Simulation summary

Q: What does DFT-r2SCAN give for MgHf₁₆Ni₃₁Al₁₆ in I4̄3m?
A: The bulk modulus is 169 GPa.

Task: estimate the DFT-HSE06 result for cubic pyrochlore Tb₂Ge₂O₇ (remark: 4f levels left out).
Answer: computed least direct gap 5.29 eV and computed band gap with spin-orbit coupling 5.15 eV

Q: What does DFT-HSE06 give for Sr-åkermanite (Sr2MgSi2O7) in P-421m?
A: The computed band gap is 6.32 eV.
Experiment gives Sr2MgSi2O7 (P-421m) an optical gap of 7.29 eV (powder, 10 K, host exciton peak in synchrotron VUV excitation spectrum).

Task: estimate the r²SCAN+rVV10 result for K₂NaSc₄Cu₅Sn₅ in P3m1.
Answer: mean surface energy of the equilibrium shape 0.37 J/m², share of the equilibrium shape on its main form of face 75 %, flatness of the equilibrium shape 5.98 and elongation of the equilibrium shape 1

Task: estimate the DFT-r2SCAN result for YFe2Co5B2 in Cmmm.
Answer: bulk modulus 189 GPa

Q: What does DFT-r2SCAN give for orthorhombic MoGe₂?
A: The energy of formation is -0.15 eV per atom.

Task: estimate the DFT-r2SCAN result for CuP₁₅ in P2₁/c.
Answer: bulk modulus 24 GPa

Task: estimate the DFT-r2SCAN result for MgBeSi₂P₄ in I4̄.
Answer: density 2.36 g/cm³, energy above competing phases 52 meV/atom and cohesive energy 3.99 eV/atom